Computed values

Compound, Space group, System, experiment, Theory, Remark, Result
Nb2Ir9Rh, P4/mmm, -, -, HSE06, -, density of states within about 0.4 eV of the Fermi energy 0.570 states/eV per atom
Zr4Ru, I4/m, "neutral Ru-on-Zr antisite, 25-atom cell, Ru-rich", -, r2SCAN+rVV10, doubtful: it includes the strain energy of another functional's geometry, E_form -0.11 eV
SrLa2ZrO6, R3, "neutral missing La atom (site 1 of 2), 70-site supercell, all Δμ = 0 relative to the elemental phases", -, r2SCAN+D3(BJ), doubtful: it includes the strain energy of another functional's geometry, E_form 12.55 eV
Zr3Pd2Al, P4/mmm, "Hf substituting for Zr (next to 4 Al, 4 Pd and 4 Zr), 1 in 12", -, MACE-MPA-0 (machine-learned potential), -, substitutional energy 0.10 eV
Sn3O4 (tritin tetraoxide), Pbam, "(100) slab, film thickness 14.6 Å", -, PBEsol, -, ionization energy 5.29 eV
CaPdNi3B, P6/mmm, -, -, PBEsol, -, density of states within about 0.4 eV of the Fermi energy 0.575 states/eV per atom
RbAsO2 (rubidium metaarsenite), Pbcm, "neutral missing Rb atom, 32-site supercell, all Δμ = 0 relative to the elemental phases", -, PBEsol, -, E_form 4.04 eV
Hf2V3Fe, P63/mmc, -, -, r2SCAN, -, a-axis lattice constant 5.192 Å; c-axis length 7.940 Å; theoretical density 10.13 g/cc; mean NN distance 2.617 Å; min. internuclear distance 2.482 Å
GaN (gallium(III) nitride), P-6m2, -, "GaN (wurtzite, P63mc): band gap = 3.51 eV (2 K)", DD-PBE0, -, calculated band gap 2.59 eV
Hf3Zr3TiN8, R-3m, "neutral N vacancy (6-fold site), 60-atom cell, from the pure elements", -, PBEsol, doubtful, E_form 4.10 eV
ZnIn2S4 (indium zinc sulfide), R3m, -, volume = 22.90 Å³/atom (diffraction), r2SCAN+D3(BJ), -, cell volume per atom 22.7 Å³/atom
copper(II) molybdate-III, -, "(001) slab, film thickness 5.8 Å", -, r2SCAN, not the ground state, ionization energy 7.04 eV